{"formula": "Li2MgGe", "sg": "F-43m", "xc": "r2SCAN+rVV10", "V/N [A^3/atom]": 16.3}
{"formula": "Y3NiAl3Ge2", "sg": "P-62m", "xc": "DFT-r2SCAN", "V/N [A^3/atom]": 19.2, "experiment": "volume 19.31 Å³/atom (diffraction)"}
{"formula": "Fe3Ni13", "sg": "P4/mmm", "xc": "DFT-r2SCAN", "V/N [A^3/atom]": 10.8}
{"formula": "PuCo2B2", "sg": "I4/mmm", "xc": "DFT-PBEsol", "V/N [A^3/atom]": 11.3}
{"formula": "SnNbS2", "sg": "P63/mmc", "xc": "DFT-r2SCAN", "V/N [A^3/atom]": 21.1, "experiment": "volume 20.78 Å³/atom (diffraction)"}
{"formula": "KPbIO6", "sg": "P312", "xc": "DFT-r2SCAN", "V/N [A^3/atom]": 16.8}
{"formula": "ordered In0.75Ga0.25P", "sg": "P-43m", "xc": "DFT-HSE06", "V/N [A^3/atom]": 24.3}
{"formula": "Ag8CoSn3Te4S8", "sg": "Fmm2", "xc": "r2SCANh", "V/N [A^3/atom]": 26.3}
{"formula": "Fe3Al2Ge", "sg": "P63/mmc", "xc": "r2SCAN+rVV10", "V/N [A^3/atom]": 13.0}
{"formula": "ScPtCd", "sg": "Cmcm", "xc": "DFT-r2SCAN", "V/N [A^3/atom]": 18.9}
{"formula": "Cu2MgSnSe4", "sg": "Pmn21", "xc": "DFT-r2SCAN", "V/N [A^3/atom]": 24.0}
{"formula": "CaZn", "sg": "Pm-3m", "xc": "r2SCAN+rVV10", "V/N [A^3/atom]": 24.0}
{"formula": "Ca23MnHf4O32", "sg": "Cmmm", "xc": "r2SCAN0", "V/N [A^3/atom]": 14.2}
{"formula": "YbB12", "sg": "Fm-3m", "xc": "DFT (LDA)", "V/N [A^3/atom]": 7.7, "experiment": "volume 7.98 Å³/atom (140 K, diffraction)"}
{"formula": "Cu2MnTe3", "sg": "Pmmn", "xc": "DFT-r2SCAN", "V/N [A^3/atom]": 25.6}
{"formula": "Y4As3", "sg": "R-3m", "xc": "DFT-r2SCAN", "V/N [A^3/atom]": 26.9}